Within MACE-MPA-0 (machine-learned potential), HGaO₂ in Pa3̄, no. 205 is found to have a volume per atom of 7.7 Å3/atom. Experimentally, HGaO2 (Pnma) has a volume of 8.21 Å³/atom (303 K, diffraction). Within MS2, GaAl₇As₄Sb₄ in Cm, no. 8 ((100) plane strained biaxially by -1.5%) is found to have an electron band mass of 0.20 m_e. Bi₃SbSe₃Te₃ in R3m, no. 160 (+4.5% [112̄0]/[11̄00] shear strain) was studied in PBE+D3(BJ), where its average nearest-neighbor distance equals 2.962 angstrom, its shortest center-to-vertex distance in the Bi coordination polyhedron equals 2.867 angstrom and its distance from bismuth to the furthest atom in its first coordination sphere equals 3.215 angstrom. A two-dimensional crystal of SnSSe was studied in DFT-LDA, where its lattice parameter along the a axis equals 3.691 angstrom, its b-axis lattice constant equals 6.377 angstrom, its average nearest-neighbor distance equals 2.592 angstrom and its vertical height h between the lowest and highest atoms equals 3.197 angstrom. Within DFT (PBEsol), MgO in Fm3̄m, no. 225 is found to have a volume per atom of 9.3 Å3/atom. In the lab, it shows a volume of 9.34 Å³/atom (diffraction). Within DFT (PBEsol), Ga₅As₄Sb in Cm, no. 8 ([010] axis strained uniaxially by +3%) is found to have a σ (uniaxial, tension positive) of 2.848 GPa. Within DFT (PBE), Bi₂Se₃O₁₀ in C2/c, no. 15 ((001) plane strained biaxially by -2.4%) is found to have a volume per atom of 15.4 Å3/atom. Measurements on unstrained Bi2Se3O10 (C2/c) find a volume of 14.59 Å³/atom (173 K, diffraction). Nb₃MoRu₅Co₃ in Pmm2, no. 25 ([001] axis strained uniaxially by +2%) was studied in DFT-LDA, where its calculated energy gap equals 0.00 eV. In₅Ga₃Te₃Se₅ in Cm, no. 8 ([010] axis strained uniaxially by -1%) was studied in PBE+D3(BJ), where its E_strain equals 0.568 meV atom⁻¹ and its σ (uniaxial, tension positive) equals -0.586 GPa. Within GFN1-xTB (tight binding), Ir₂CoNi₅Si₈ in Pm, no. 6 ((001) plane strained biaxially by +4.5%) (remark: doubtful: it relaxed to a cell whose proportions differ from the given one's by over 8%) is found to have an E_strain of 29.13 meV atom⁻¹ and a mean biaxial stress (tension positive) of 6.658 GPa. ZrSi5N8 in F-43m was studied in HSE06 hybrid DFT, where its calculated lowest direct band-gap energy E_dir equals 4.745 eV. Within DFT (PBEsol), Hf₃Zr₂C₅ in R3̄m, no. 166 (+1.8% [0001]/[11̄00] shear strain) is found to have an average nearest-neighbor distance of 2.293 angstrom, a shortest center-to-vertex distance in the Hf coordination polyhedron of 2.286 angstrom and a distance from hafnium to the furthest atom in its first coordination sphere of 2.319 angstrom. Within MACE-MPA-0 (machine-learned potential), Zn2PbSb in Pm (remark: doubtful; without LO-TO splitting) is found to have a highest Γ-point phonon frequency of 133 cm⁻¹. Within PET-OMat-S (machine-learned potential), Tl2Ga2SeTe3 in Cmmm is found to have a formation energy per atom of -0.42 eV/atom. Within DFT (PBEsol), CoCu in P6₃/mmc, no. 194 ((0001) plane strained biaxially by +1%) is found to have a (0001) out-of-plane strain of -0.617 %. 1T-HfSe₂ was studied in r²SCAN+rVV10, where its volume per atom equals 25.2 Å3/atom.